Calculated properties

Mg<sub>3</sub>Se<sub>2</sub>S (I-4m2, tetragonal) by r²SCAN+rVV10 -> modulus of elasticity in shear 18 GPa, Young's modulus (Y) 49 GPa
GeSbSe<sub>2</sub>Br (R-3m, rhombohedral) by r²SCAN+rVV10 -> average volume per atom 27 A^3/atom
CuBe<sub>2</sub>AlS<sub>4</sub> (Pmn2<sub>1</sub>, orthorhombic), phosphorus atom occupying a sulfur lattice site by r²SCAN, against HSE06's band edges -> acceptor transition level relative to the valence band maximum 1.39 eV, deepest defect transition level, from the nearer of the VBM and CBM 1.39 eV, acceptor-related photoluminescence band maximum ħω_max 2.36 eV, defect capture barrier E<sub>b</sub> (classical) 6.18 eV
CuVO<sub>4</sub> (Imma, orthorhombic) by r²SCAN+U -> formation energy from the elements -1.6 eV atom⁻¹
Ni<sub>5</sub>Ge (Cmme, orthorhombic) by r2SCAN meta-GGA -> highest magnetic moment on any atom 0.62 μ_B, net magnetization 0.00 T, abs(P(E<sub>F</sub>)) 0.00 %, FM stabilisation energy against the most favourable competing order -4 meV per magnetic atom
CsAs<sub>2</sub>S<sub>3</sub> (Imm2, orthorhombic) by r²SCAN+rVV10 -> modulus of elasticity in shear 3 GPa, Young's modulus (Y) 7 GPa
WRh (Pmma) by r2SCAN meta-GGA -> net transport spin polarization along the majority-spin direction 0.00 %, minimum plasma frequency over all directions 6.29 eV, maximum plasma frequency over all directions 7.41 eV, ρλ figure of merit 6.9 10⁻¹⁶ Ω m², ρλ along the best axis 5.8 10⁻¹⁶ Ω m², resistivity × electron MFP, worst axis 8.1 10⁻¹⁶ Ω m²
Cs<sub>2</sub>Sc<sub>6</sub>Ge<sub>6</sub>N<sub>3</sub> (P-3, trigonal), treated as non-magnetic by r2SCAN meta-GGA -> formation energy from the elements -0.8 eV atom⁻¹
KZn4P3 (R-3m) by r2SCAN meta-GGA -> formation energy from the elements -0.4 eV atom⁻¹
Ti2TaNbC4 (I-4m2) by GGA-PBEsol -> modulus of elasticity in shear 220 GPa, Young's modulus (Y) 531 GPa
ScAlO3 perovskite (Pnma) by HSEsol -> average volume per atom 9 A^3/atom [observed: volume = 9.30 Å³/atom (diffraction)]
KRh2GeO6 (P21/m) by r2SCAN meta-GGA -> mass density 4.70 g cm⁻³, decomposition energy (negative if stable) 27 meV atom⁻¹, energy of cohesion 4.65 eV atom⁻¹
HgZnSi2As4 (I-4), interstitial H by r²SCAN+rVV10, against HSE06's band edges -> donor energy level below the bottom of the conduction band 0.67 eV, acceptor transition level relative to the valence band maximum 0.84 eV, deepest defect transition level, from the nearer of the VBM and CBM 0.67 eV, ΔE<sub>form</sub>(H_i, q = +1) at the VBM 0.97 eV
TiTc2 (Cmmm) by r2SCAN meta-GGA -> formation energy from the elements -0.4 eV atom⁻¹
TiTa<sub>3</sub>Si<sub>2</sub> (Cmmm, orthorhombic), (113)-oriented surface by r2SCAN meta-GGA -> work function 4.3 eV
RbY3(CN2)5 (Pnna) by r²SCAN, with faces that a learned potential relaxed and DFT didn't -> formation energy of a 5 nm nanoparticle from MLIP-relaxed slabs (no DFT relaxation) -0.791 eV atom⁻¹
AcNiC2 (Pmc21) by r2SCAN meta-GGA -> magnetic moment 0.0 μB/atom
Sr3Al2Ge3O12 (Ia-3d), interstitial Ru by r²SCAN, against HSE06's band edges -> donor energy level below the bottom of the conduction band 1.76 eV, acceptor transition level relative to the valence band maximum 4.67 eV, deepest defect transition level, from the nearer of the VBM and CBM 2.35 eV
LiHfCu<sub>4</sub> (F-43m, cubic), (331)-oriented surface by r2SCAN meta-GGA -> specific surface energy 1.7 J m-2
TiP<sub>2</sub>O<sub>7</sub> (titanium pyrophosphate) (R3, rhombohedral) by r²SCAN+U+rVV10 -> magnetic moment 0.0 μB/atom
Cu<sub>6</sub>Ge<sub>5</sub>O<sub>14</sub>(CO<sub>4</sub>) (P1, triclinic) by r²SCAN+U -> calculated bandgap energy 2.4 eV
SrSnSe<sub>2</sub> (R-3m, rhombohedral) by r²SCAN+rVV10 -> formation energy from the elements -1.4 eV atom⁻¹
cubic SrSnO3 (Pm-3m) by r2SCAN meta-GGA -> mass density 6.31 g cm⁻³, decomposition energy (negative if stable) 35 meV atom⁻¹, energy of cohesion 5.16 eV atom⁻¹ [observed: SrSnO3 (perovskite, Pnma): density = 6.434 g/cm³ (from unit-cell volume)]
PaVO5 (Pbcm) by r2SCAN meta-GGA -> average volume per atom 13 A^3/atom